Compound; Space group; Case; Functional; Remark; Result; lab value
L10 PtCo; -; -; OFR2; not the ground state; "density of states within about 0.4 eV of the Fermi energy 1.219 states/eV per atom; largest single-site spin moment (m_max) 1.700 μB"; ordered moment 1.7 μB (for Co, on a powder)
rhombohedral Co3Al2Se6; R3; ↑↑↓ spin order; WC; -; "density of states within about 0.4 eV of the Fermi energy 0.673 states/eV per atom; spin polarisation near the Fermi level -14.68 %; largest single-site spin moment (m_max) 1.574 μB; total energy relative to the calculation initialised with parallel magnetic moments -46.52 meV per Co atom"; -
LiMgCu12Al2; Imm2; -; optB86b-vdW; -; density of states within about 0.4 eV of the Fermi energy 0.267 states/eV per atom; -
cubic ScCu2Zn; Pm-3m; -; OFR2; -; density of states within about 0.4 eV of the Fermi energy 0.511 states/eV per atom; -
Ag2MnGaSe4; C2; -; DFT-PBEsol; -; "density of states within about 0.4 eV of the Fermi energy 0.305 states/eV per atom; spin polarisation near the Fermi level 93.19 %; largest single-site spin moment (m_max) 3.760 μB"; -
tetragonal NpNi2Ge2; P4/mmm; uniaxially strained by +1% along [001]; DFT-HSE06; -; "density of states within about 0.4 eV of the Fermi energy 0.647 states/eV per atom; largest single-site spin moment (m_max) 3.235 μB"; -
triclinic Sc2W2BC2; P1; -1.6% (001) biaxial strain; DFT-HSE06; -; "density of states within about 0.4 eV of the Fermi energy 0.315 states/eV per atom; strain energy 9.236 meV atom⁻¹; direction-averaged in-plane stress σip (positive for tension) -7.111 GPa"; -
monoclinic Sn6Ge7Pb3; Pm; at p = 2 GPa; DFT-r2SCAN; -; density of states within about 0.4 eV of the Fermi energy 0.175 states/eV per atom; -